At the PBEsol level, La3ScAl2O9 (space group Cmmm) shows a volume of 11.5 Å³ per atom.

At the PBE level, Cd2SnSe3 (space group P-3m1, no. 164) (lattice parameters set to Pb2SnSe3 values) shows an elastic constant C44 of 7.05 GPa, a Poisson's ratio (Hill average) of 0.372, a longitudinal speed of sound in a polycrystal of 2.446 km/s, a transverse speed of sound in a polycrystal of 1.103 km/s and an elastic Debye temperature of 120.1 K.

In the lab, unstrained VNi2 (Immm) shows a volume of 11.57 Å³/atom (diffraction). According to MEAM (force field), Pt2Mo-type VNi2 (space group Immm) (+1% uniaxial strain along [100]) (remark: doubtful: it relaxed to a cell whose proportions differ from the given one's by over 8%) has a volume of 12.2 Å³ per atom.

At the PBE+D3(BJ) level, TiMo2ReS8 (space group Pmm2, no. 25) (+1% (010) biaxial strain) shows a lattice constant a of 3.218 Å, a lattice constant b of 11.65 Å, a lattice constant c of 5.579 Å, a density of 5.418 g/cm³, a mean distance to the nearest neighbour of 2.396 Å and a shortest distance from Re to its first shell of neighbours of 2.390 Å.

At the CHGNet 0.3.0 (machine-learned potential) level, chalcopyrite CuGaS2 (ε_biax = +2.4% in the (100) plane, all other strains zero) shows an energy relative to the unstrained cell of 9.561 meV/atom and a mean in-plane stress, positive in tension of 3.083 GPa.

According to PBE, ordered Cd0.5Zn0.5O (space group P-4m2, no. 115) (+1.5% axial strain in the [100] direction) has a lattice constant c of 4.891 Å, a density of 5.996 g/cm³, a mean distance to the nearest neighbour of 2.067 Å, a shortest distance from Cd to its first shell of neighbours of 2.217 Å, a longest distance from Cd to its first shell of neighbours of 2.218 Å and a mean transverse strain of -0.596 %.

According to TPSS, ordered In0.5Ga0.5N (space group R-3m, no. 166) has an electron effective mass of 0.09 electron masses.

At the PBE level, HfMoPt8 (space group P-1, no. 2) shows a density of states within about 0.2 eV of the Fermi level of 1.019 states/eV per atom.

At the PBEsol+SOC level, an atomically thin sheet of WSSe shows a hole mass (harmonic mean over directions) of 0.382 m_e.

At the MACE-MPA-0 (machine-learned potential) level, Fe7CoNi6 (space group P4/mmm, no. 123) (-1.2% axial strain in the [001] direction) shows an energy relative to the unstrained cell of 0.903 meV/atom and a uniaxial stress, positive in tension of -2.049 GPa.

At the PET-MAD-S 1.6 (machine-learned potential) level, Au3InGe4 (space group P-3m1) (remark: without LO-TO splitting) shows a highest zone-center phonon of 175 cm⁻¹.

According to PBEsol, Fe2MnNi2 (space group I4mm, no. 107) (remark: doubtful) has a density of states within about 0.2 eV of the Fermi level of 1.115 states/eV per atom, a spin polarisation near the Fermi level of -9.95 % and a largest spin moment on one atom of 2.401 μB.